Calculations on ScRhAu2 in No. 123 with SCAN yield an atomic volume of 16.2 Å³ per atom.
Calculations on Hg2Zn2STe2Se in No. 6 with Stillinger-Weber (force field) yield an atomic volume of 27.2 Å³ per atom.
With PET-MAD-S 1.6 (machine-learned potential), we obtain for Mg7Zn in No. 187 an atomic volume of 21.3 Å³ per atom.
Calculations on magnesium telluride in No. 166 (biaxially strained by -0.5% in the (0001) plane) with HSE06+D3(BJ) yield an atomic volume of 30.3 Å³ per atom. In the lab, unstrained MgTe (P63mc) shows a volume of 33.00 Å³/atom (diffraction).
With HISS, we obtain for hafnium monosulfide in No. 109 an atomic volume of 16.9 Å³ per atom.
With r2SCAN meta-GGA, we obtain for BaSnO2 in Pmmn an atomic volume of 24.4 Å³ per atom.
Calculations on Hf2NbC3 in No. 164 with r2SCAN meta-GGA yield an atomic volume of 12.0 Å³ per atom.
With vdW-DF-cx, we obtain for MgRh6Si4 in P-6m2 an atomic volume of 14.2 Å³ per atom.